Simulation summary

crystal & space group & case & expt. & functional & remark & result \\
\hline
HPbSI & C2/m & - & - & r²SCAN+rVV10 & - & average distance between each S atom and its closest neighbour 1.347 Å \\
Ba2CuSi & R3m & - & - & hybrid DFT (HSE06) & - & bulk modulus B0 16 GPa \\
B1 titanium monocarbide & - & +1.5% strain along [110], no Poisson relaxation & - & MS-B86bl & - & DOS near EF (about ±0.2 eV) 0.136 states/eV per atom; E_strain 3.154 meV atom⁻¹; uniaxial tensile stress (negative in compression) 7.097 GPa \\
In2TeSe & P1 & - & - & r²SCAN+D3(BJ) & - & mean atomic volume 30.0 Å³ per atom \\
CuHgAl4 & P4/mmm & - & - & DFT (r2SCAN) & - & DOS near EF (about ±0.4 eV) 0.271 states/eV per atom; largest normal-mode wavenumber at the simulation cell's Brillouin-zone center 350.5 cm⁻¹ \\
BaMgZn2Al2 & P-3m1 & - & - & DFT (r2SCAN) & - & ρλ figure of merit for c-axis transport 20.53 10⁻¹⁶ Ω m² \\
CaRhO6Br & P312 & - & - & AM05 & doubtful & ε∞ (isotropic average) 13.86; long-wavelength index of refraction (isotropic average) 3.723 \\
Rb4Pd2SeS3 & Cm & - & - & r²SCAN+D3(BJ) & doubtful & hole effective mass mh* harmonically averaged over directions 1.226 m0 \\
cubic sodium antimonide & - & - & Na3Sb (P63/mmc): volume 29.48 Å³/atom (diffraction) & DFT (LDA) & - & mean atomic volume 24.3 Å³ per atom \\
Y3InN & Pm-3m & +0.75% (001) biaxial strain & - & AM05 & - & DOS near EF (about ±0.2 eV) 0.386 states/eV per atom; E_strain 1.582 meV atom⁻¹; half-trace of the in-plane stress tensor (compression negative) 1.506 GPa \\
LaInSb2Te6 & Imm2 & - & - & optB86b-vdW & doubtful: it includes the strain energy of another functional's geometry & formation enthalpy -0.37 eV atom⁻¹ \\
ZrCu2Sn & Fm-3m & - & - & mBEEF & - & DOS near EF (about ±0.2 eV) 0.390 states/eV per atom; avg. Fermi velocity vF 5.220 10⁵ m/s \\